[GGA-PBE] Al3PAs2 (space group Imm2), (010) surface, 12.0 Å film: mean distance to the nearest neighbour = 2.408 Å, distance between the film's outermost nuclei = 10.45 Å, shortest distance between two atoms = 2.354 Å
[revPBE] ferroelectric LiTaO₃(11-20) surface (space group R3c), d_slab = 7.8 Å: ionization energy = 6.7 eV
[GGA-PBE] Al₂GaBNP₃ (space group Amm2): calculated band gap = 0.0 eV
[LDA] Ge₅Si (space group I-4m2) (remark: doubtful: it includes the strain energy of another functional's geometry): formation energy = 0.0 eV/atom
[PW91] TaNbC₂ (space group P-6m2), tungsten substitutional on tantalum (W_Ta), 1-in-8 replacement (remark: doubtful: it includes the strain energy of another functional's geometry): substitution energy = 1.2 eV
[GGA-PBEsol] HfNbCN (space group R3m), neutral nitrogen vacancy (V_N), 28-atom cell, μ_i = μ_i(pure element): formation energy = 2.4 eV
[r²SCAN] rutile IrO₂, hafnium substitutional on iridium (Hf_Ir), 1-in-8 replacement: lattice constant a = 4.557 Å, lattice constant c = 3.178 Å, mean distance from the doped site to its 6 nearest neighbours = 2.040 Å, change in volume per atom = 2.199 %
[GGA-PBEsol] MgSnGe₂O₄, two-dimensional crystal (remark: doubtful: the cell and its end members may not have kept one structure): energy of mixing from MgSn3O4 and MgGe3O4 as such sheets = -2.513 meV/atom
[HSE06] CdHgZnSe₃(11-20) surface (space group P3m1), d_slab = 6.3 Å: electron affinity = 3.9 eV
[r²SCAN] Ti₃CrN₄ (space group C2/m) (remark: doubtful: it includes the strain energy of another functional's geometry): formation energy = -1.6 eV/atom
[GGA-PBE] delta-WN (space group P-6m2), (11-20) surface, 5.7 Å film (remark: doubtful): work function = 4.2 eV; vs experiment: WN (phase not stated): work function 5 eV (capacitor top electrode material)
[GGA-PBEsol] galena (PbS), (001) slab, d_slab = 5.9 Å: mean distance to the nearest neighbour = 2.657 Å, distance between the film's outermost nuclei = 2.804 Å, shortest distance between two atoms = 2.657 Å
[MS2] CoNi2Si6 (space group P-3m1), Fe substituting for Ni, 25% Fe: density of states within about 0.4 eV of the Fermi level = 0.256 states/eV per atom
[GGA-PBE] PtS₂ (space group P-3m1), two-dimensional crystal, 2 ML: calculated smallest direct gap = 1.201 eV
[SevenNet-0 (machine-learned potential)] TaNb₃N₄ (space group P-6m2): volume = 11 Å³/atom
[GGA-PBE] HfZrN₂(110) surface (space group P4/mmm), d_slab = 4.6 Å: surface energy = 1.5 J/m2
[PW91] RhCuAl4 (space group I422), neutral Al-on-Cu antisite, 24-atom cell: density of states within about 0.4 eV of the Fermi level = 0.423 states/eV per atom
[r2SCAN+SOC] W₂Mo (space group P-3m1), neutral molybdenum vacancy (V_Mo), 27-atom supercell, Mo-rich conditions (remark: doubtful: it includes the strain energy of another functional's geometry): formation energy = 3.3 eV
[PET-MAD-S 1.6 (machine-learned potential)] WSiC2 (space group R3m), (11-20) surface, 4.7 Å film: surface energy = 2.4 J/m2
[LDA (VWN)] SnPtSe₄ (space group P2/m) (remark: doubtful): density of states within about 0.2 eV of the Fermi level = 0.104 states/eV per atom
[HSE06@PBE] SnS(010) surface (space group Pnma), d_slab = 8.1 Å: calculated band gap = 1.7 eV; vs experiment: bulk SnS (Pnma): band gap 1.07 eV
[PET-OMat-S (machine-learned potential)] InN (space group F-43m): bulk modulus = 120 GPa; vs experiment: InN (wurtzite, P63mc): bulk modulus 125 GPa (X-ray diffraction)
[MACE-MPA-0 (machine-learned potential)] Rb3Ge3BrCl2I6 (space group Cm): volume = 42 Å³/atom
[PBE+D3(BJ)] Na₃AlGeSe(010) surface (space group Ima2), d_slab = 13.8 Å: ionization energy = 2.7 eV
[GGA-PBE] Cu, film, in (111) orientation,, thickness ~8 Å, Al replacing the outermost Cu atoms: work function = 4.0 eV
[GGA-PBEsol] tetragonal YOF(100) surface, d_slab = 9.5 Å: surface energy = 1.1 J/m2
[GW (G0W0 from PBE)] T-phase AgNbO₃: calculated band gap = 1.9 eV; vs experiment: AgNbO3 (Pbcm): band gap 2.8 eV (polycrystal, UV-vis absorption)
[r²SCAN] Mg₄SnSiO₈ (space group F-43m), neutral magnesium vacancy (V_Mg), 28-site supercell: net spin moment of the cell = 2 μB, largest spin moment on one atom = 0.455 μB
[LDA] TaNbAsP(010) surface (space group Imm2), d_slab = 6.8 Å: density of states within about 0.2 eV of the Fermi level = 0.645 states/eV per atom
[GGA-PBE] CoCu₂Ti(110) surface (space group P4mm), d_slab = 4.3 Å: density of states within about 0.2 eV of the Fermi level = 0.633 states/eV per atom
[r2SCAN+rVV10] HfSSe (space group P-6m2), chlorine substitutional on selenium (Cl_Se), 1-in-8 replacement (remark: doubtful: it includes the strain energy of another functional's geometry): substitution energy = -1.0 eV
[GGA-PBEsol] cubic Lu₂O₃, neutral lutetium vacancy (V_Lu) (site 2 of 2), 40-site supercell: net spin moment of the cell = 2.943 μB, largest spin moment on one atom = 0.167 μB